Calculated properties

We ran r2SCAN on rhombohedral Li$_{12}$Zn$_3$Al$_3$Sn$_2$ [R3m] and found that its volume is 16 Å³ per atom.

We ran r2SCAN on rhombohedral Si$_2$O$_3$ [R$\bar{3}$c] and found that its volume is 15 Å³ per atom.

Experimentally, Ba3Cd2As4 (C2/m) has a volume of 29.56 Å³/atom (296 K, diffraction). When Ba3Cd2As4 [C2/m] is calculated with r2SCAN+rVV10, the volume is 29 Å³ per atom.

As measured, Fe3Si (Fm-3m) has a volume of 11.34 Å³/atom (diffraction). We ran r2SCAN on cubic Fe$_3$Si [Fm$\bar{3}$m] and found that its volume is 11 Å³ per atom.

When Rb4Ga4SiBr12 [P1] is calculated with r2SCAN+rVV10, the volume is 35 Å³ per atom.

In the lab, CH2ClF (P21) shows a volume of 13.39 Å³/atom (30 K, diffraction). When monoclinic CH$_2$ClF [P2$_1$] is calculated with rev-vdW-DF2, the volume is 13 Å³ per atom.

We ran r2SCAN on Ca2Pd [Pnma] and found that its volume is 31 Å³ per atom.

When IrI2Cl [P-1] is calculated with r2SCAN+rVV10, the volume is 29 Å³ per atom.

When cubic LiScAuAl [F$\bar{4}$3m] is calculated with r2SCAN, the volume is 16 Å³ per atom.

When monoclinic KCu$_3$Se$_2$ [C2/m] is calculated with r2SCAN+rVV10, the volume is 20 Å³ per atom.

When LiNiRuGe [P4/nmm] is calculated with r2SCAN, the volume is 12 Å³ per atom.

When CaAuSb (P63/mmc) is measured, the volume is 23.85 Å³/atom (diffraction). When cubic CaAuSb [F$\bar{4}$3m] is calculated with r2SCAN+rVV10, the volume is 25 Å³ per atom.